Computed values

compound; space group; system; functional; remark; net magnetic moment μ [μ_B/atom]; observed
V2Se5; P21/m; -; BEEF-vdW; -; 0.18; -
Rb2NiF4; I4/mmm; spins parallel; r2SCAN; -; 0.29; -
U2O2Te; I4/mmm; -; PBEsol+U; -; 1.19; -
CoRh; P4/nmm; -; PBEsol; -; 0.85; -
Nb3VO8; Pmmm; uniaxial strain ∥ [100]: -2.4%; r2SCAN; -; 0.23; -
Fe5Co4Si3; Imm2; -; HSE06; -; 1.67; -
Co3PtPd; R3m; ferromagnetic configuration; r2SCAN-L; -; 1.20; -
Mn3Au5; Cmmm; external pressure of 6 GPa; PBEsol; -; 1.50; -
Fe4CoGa5; P4/mmm; -; PBEsol; -; 0.25; -
FePt3; R-3m; in the unit cell of MoPt3; PBEsol; -; 0.92; unstrained Fe0.25Pt0.75 (alloy, Fm-3m): saturation moment per atom 0.94 μB (4.2 K, magnetization)
Sr3NiN2O; P4/mmm; +1.5% biaxial strain in the (001) plane; r2SCAN; -; 0.00; -
Cs2LiCrH6; P-3m1; in the unit cell of Rb2LiCrH6; MS2; -; 0.30; -
CrSn3; I4/mmm; -; HISS; -; 1.11; -
Mn3Pt; Pm-3n; -; PBEsol; not the ground state; 0.35; -
Fe4Pd4Ni; I4/mmm; -; PBEsol; -; 1.50; -
C10H12Cl2CuN4O2; P-1; -; rVV10; -; 0.03; -